Computed values

At the r²SCAN+U level, Sr₃FeO₄F [I4/mcm, no. 140] shows a computed smallest direct band-gap energy E_g,dir of 3.35 eV.

At the r2SCAN level, Mg3Cu3Ga8 [Immm] shows a rigidity modulus of 36.6 GPa, a Young's modulus of 95.1 GPa, a Poisson's ratio of 0.30, a crystal density of 5.98 g/cm^3, a bulk modulus under hydrostatic loading of 78.1 GPa and an A_U of 0.46.

At the r2SCAN level, NiCuZn2 [P4/mmm] shows a 3d orbital population per Ni atom (occupied states) of 9.1, a DOS-weighted average of E − E_F over occupied Ni 3d states of -1.89 eV, a 3d orbital population per Cu atom (occupied states) of 9.8, a DOS-weighted average of E − E_F over occupied Cu 3d states of -3.45 eV, a 3d orbital population per Zn atom (occupied states) of 10 and a DOS-weighted average of E − E_F over occupied Zn 3d states of -7.68 eV.

According to r2SCAN, ScRhIn₂ [Cmcm, no. 63] has an unscreened intraband plasma energy of 4.32 eV, a lowest bare plasma energy over all polarisations of 4.04 eV, a lowest-energy plasmon of 12.40 eV, a solar absorptance α_s (opaque) of 44 %, a daylight transmission at 10 nm thickness of 19 % and a hyperbolic bandwidth of 0.00 eV.

At the r²SCAN+rVV10 level, CsPdCl₃ [Ibam, no. 72] shows a mean atoms-in-molecules (AIM) charge on Cs of 0.87 e, a mean atoms-in-molecules (AIM) charge on Pd of 0.67 e and a mean atoms-in-molecules (AIM) charge on Cl of -0.52 e.

At the r2SCAN level, KNaBe2F6 [C2/c] shows a first-order pressure coefficient of the electronic gap of 127 meV/GPa, a computed bandgap volume deformation potential α_V of -5.68 eV, a computed V(∂E_g^dir/∂V) of -5.52 eV and a bulk modulus under hydrostatic loading of 44.6 GPa.

At the r2SCAN level, Y3CoSn3 [C2/m] shows a Co-site μ_spin magnitude (incl. SOC) of 1.59 Bohr magnetons.

At the r2SCAN level, Ag₂CoV₂S₆ [C2/m, no. 12] shows a saturation magnetic polarisation J_s of 0.16 T.

At the r²SCAN shifted to the HSE06 gap level, CaAg(SeO3)2 [C2/c] shows a RI (long-wavelength limit) of 2.00, an electronic contribution to the dielectric constant of 4.01, an index of refraction n for 589 nm light of 2.31, a static electronic birefringence of 0.399, a double refraction for 589 nm light of 1.010 and a photon energy at which the direct absorption coefficient reaches 1 μm⁻¹ of 2.25 eV.

According to r2SCAN, GdMoO₅ [P2₁/c, no. 14] has an electron effective mass at 15° from the normal to the bc plane of 2.3 m_e, an electron effective mass along a direction 15° from [001] of 2.8 m_e and an electron effective mass along b of 34 m_e.

At the r2SCAN level, Y₂Te₄O₁₁ [C2/c, no. 15] shows an electric field gradient (EFG) V_zz at yttrium nuclei of 3.89 ×10²¹ V/m² and an EFG asymmetry parameter η at the Y site of 0.87.

At the r²SCAN+rVV10 shifted to the HSE06 gap level, Tl3Nd3NpS8 [R-3m] shows an index of refraction at 589 nm for light polarized perpendicular to the c-axis of 2.65 and a refractive index n_c at 589 nm of 2.59.

At the r²SCAN+rVV10 level, Ag₂Sb₃Te₃Se₂ [I4/mmm, no. 139] shows an Ag 4d partial density of states at the Fermi level per eV per Ag atom of 0.045, a Sb 5s partial density of states at the Fermi level per eV per Sb atom of 0.023, a Sb 5p partial density of states at the Fermi level per eV per Sb atom of 0.59, a Te 5s partial density of states at the Fermi level per eV per Te atom of 0.061, a Te 5p partial density of states at the Fermi level per eV per Te atom of 0.16 and a Se 4p partial density of states at the Fermi level per eV per Se atom of 0.16.

At the r²SCAN+rVV10 shifted to the HSE06 gap level, CsKHgS2 [Cmme] shows a refractive index along the a axis at 589 nm of 1.96, a refractive index at 589 nm for light polarized along b of 2.24 and a refractive index n_c at 589 nm of 2.11.

According to r2SCAN, Ti [R-3m, no. 166] has an unscreened plasma frequency of 3.95 eV, a root-mean-square Fermi velocity of 3.18 ×10⁵ m/s, a ρ_0 × λ of 10.5 ×10⁻¹⁶ Ω m², a smallest principal plasma frequency of 3.52 eV, an ω_p,max of 4.15 eV and a ρ × λ (best axis) of 9.79 ×10⁻¹⁶ Ω m². In experiments on Ti (P63/mmc), the plasma energy is 2.52 eV (Drude fit by eye to infrared optical constants).

At the r2SCAN level, ZrZnGe [I4/mmm, no. 139] shows an elastic tensor component C11 of 194 GPa, an elastic tensor component C12 of 94.0 GPa, an elastic tensor component C13 of 62.2 GPa, an elastic tensor component C33 of 237 GPa, an elastic tensor component C44 of 43.8 GPa and an elastic tensor component C66 of 110 GPa.